Sc5Mg4Rh (P4/mmm) | r2SCAN | resistivity times mean free path along worst axis 15.9 ×10⁻¹⁶ Ω m² | spin polarisation of current -2 %
hexagonal Sc3Pt2AuIn3 (P-62m, hexagonal) | r2SCAN | width of hyperbolic range 0.20 eV | mean interband ε2 from 800 to 2500 nm 20
orthorhombic YPd2Zn10 (Fmmm, orthorhombic) | r2SCAN | width of hyperbolic range 0.00 eV | mean interband ε2 from 800 to 2500 nm 56
hexagonal Hf2CoAl3 (P63/mmc, hexagonal) | r2SCAN | interband ε2 (0.5 eV) 48 | interband ε2 (0.75 eV) 51 | interband ε2 (1 eV) 37 | interband ε2 (1.25 eV) 28 | interband ε2 (1.5 eV) 24 | interband ε2 (2 eV) 22
tetragonal Cu2HgMnS4 (I-42m, tetragonal) | r2SCAN | site moments (Cu) -0.25 μB | site moments (Mn) 3.59 μB | site moments (S) -0.11 μB
hexagonal Ti5Sn3Si (P63/mcm, hexagonal) | r2SCAN | shear modulus 83.8 GPa | Young's modulus 204 GPa | Poisson ratio 0.22 | density 6.45 g/cm³ | hydrostatic bulk modulus 121 GPa | universal anisotropy index 0.02
orthorhombic CaSc2Pd4Ge4 (Immm, orthorhombic) | r2SCAN | interband ε2 (3 eV) 14 | interband ε2 (5 eV) 7.2
monoclinic Ba3PdIn3 (C2/m, monoclinic) | r2SCAN | energy of formation -0.58 eV per atom
hexagonal Cs2NaC6N9 (P63/m, hexagonal) | r2SCAN shifted to the HSE06 gap | onset of direct absorption at 1 per μm 6.31 eV | calculated onset above band gap 0.58 eV | onset of direct absorption at 10 per μm 6.56 eV | direct absorption at 589 nm 0.00 per μm | efficiency of an ideal solar cell 0.5 μm thick by direct absorption 0.0 %
monoclinic Ti3Fe5P4 (Pm, monoclinic) | r2SCAN | states at the Fermi level per eV per atom of its element (Ti 3d) 0.45 | states at the Fermi level per eV per atom of its element (Fe 3d) 0.64 | states at the Fermi level per eV per atom of its element (P 3p) 0.059
tetragonal ZnPaMo2O8 (I-4, tetragonal) | r2SCAN+U | magnetisation 0.26 T
CsRbSe5 (Cm) | r2SCAN+rVV10 | elastic constant (C44) 8.4 GPa | elastic constant (C55) 14.4 GPa | elastic constant (C66) 14.7 GPa | elastic constant (C15) -7.3 GPa | elastic constant (C25) -4.5 GPa | elastic constant (C35) -2.6 GPa
monoclinic La2Ag7Al3 (P2/m, monoclinic) | r2SCAN | elastic constant (C46) -0.3 GPa
LiGaRh4O8 (F-43m) | r2SCAN + spin-orbit coupling | valence spin splitting 0.00 meV | conduction spin splitting 0.00 meV
Pd5AuTe (P4/mmm) | r2SCAN | mean Bader charge (Pd) -0.05 e | mean Bader charge (Au) -0.19 e | mean Bader charge (Te) 0.43 e
tetragonal Ba4SrMg (P4/mmm, tetragonal) | r2SCAN | plasma frequency 2.06 eV | rms Fermi velocity 3.05 ×10⁵ m/s | resistivity times mean free path 40.2 ×10⁻¹⁶ Ω m² | lowest plasma frequency 1.47 eV | highest plasma frequency 2.29 eV | resistivity times mean free path along best axis 32.6 ×10⁻¹⁶ Ω m²
orthorhombic Pt3Si | r2SCAN | bulk modulus 221 GPa
YAlSi (I41md) | r2SCAN | volume 20.3 Å³ per atom [experimental value: YAlSi (Cmcm): volume = 19.57 Å³/atom (diffraction)]
tetragonal Mn2ZrSe4 (P4122, tetragonal) | r2SCAN | mean Bader basin volume (Mn) 14.0 Å³ | mean Bader basin volume (Zr) 13.6 Å³ | mean Bader basin volume (Se) 32.0 Å³
orthorhombic Ca3Ni2Sn7 (Cmmm, orthorhombic) | r2SCAN | reflectance (450 nm) 56 % | reflectance (550 nm) 48 % | reflectance (633 nm) 54 % | reflectance (650 nm) 55 %
rhombohedral Hf2AgZn16 (R3m, rhombohedral) | r2SCAN | volume 14.7 Å³ per atom
tetragonal TiNbO4 (I41md, tetragonal) | r2SCAN+U | quadrupole coupling size (Nb) 22.6 MHz | highest NQR line (Nb) 3.48 MHz
monoclinic C8H8BrNO2 (P21, monoclinic) | HSE06 | calculated band gap 3.35 eV
Ba5Mg4Zn4 (I4/m) | r2SCAN | mean Bader charge (Ba) 0.89 e | mean Bader charge (Mg) 0.81 e | mean Bader charge (Zn) -1.92 e
trigonal CaNbVO6 (P-31c, trigonal) | r2SCAN + spin-orbit coupling | valence spin splitting 0.00 meV | valence spin splitting coefficient α 0.00 eV Å | conduction spin splitting 0.00 meV | conduction spin splitting coefficient α 0.00 eV Å
monoclinic PaTcO5 (C2/c, monoclinic) | r2SCAN | mean spins with what they induce (Tc) 2 μB
monoclinic Hf2IrGe2 (C2/m, monoclinic) | r2SCAN | interband ε2 (0.5 eV) 40 | interband ε2 (0.75 eV) 28 | interband ε2 (1 eV) 26 | interband ε2 (1.25 eV) 23 | interband ε2 (1.5 eV) 22 | interband ε2 (2 eV) 20
monoclinic Y4SiSbTe2 (P2/m, monoclinic) | r2SCAN+rVV10 | plasma frequency 3.47 eV | rms Fermi velocity 7.11 ×10⁵ m/s | resistivity times mean free path 29.3 ×10⁻¹⁶ Ω m² | lowest plasma frequency 3.31 eV | highest plasma frequency 3.63 eV | resistivity times mean free path along best axis 28.0 ×10⁻¹⁶ Ω m²
tetragonal La2Pd9Bi (P4/mmm, tetragonal) | r2SCAN | nearest neighbours (Pd–Bi) 2.88 Å | nearest neighbours (Pd–Pd) 2.88 Å | nearest neighbours (La–Pd) 2.96 Å
tetragonal NbPd5P (P4/mmm, tetragonal) | r2SCAN | states at the Fermi level per eV per atom of its element (Nb 4d) 2.03 | states at the Fermi level per eV per atom of its element (Pd 4d) 0.32 | states at the Fermi level per eV per atom of its element (P 3p) 0.46
rhombohedral TlBe2VF8 (R-3, rhombohedral) | r2SCAN+U | site moments (V) 1.55 μB
monoclinic C11H12N2O2 (P21, monoclinic) | r2SCAN+rVV10 | electron density of states mass 8.0 m_e | effective density of conduction states at 300 K 5.7e+20 per cm³ | distance to the next conduction band 0.00 eV | hole mass 4.0 m_e | hole density of states mass 4.8 m_e | effective density of valence states at 300 K 2.6e+20 per cm³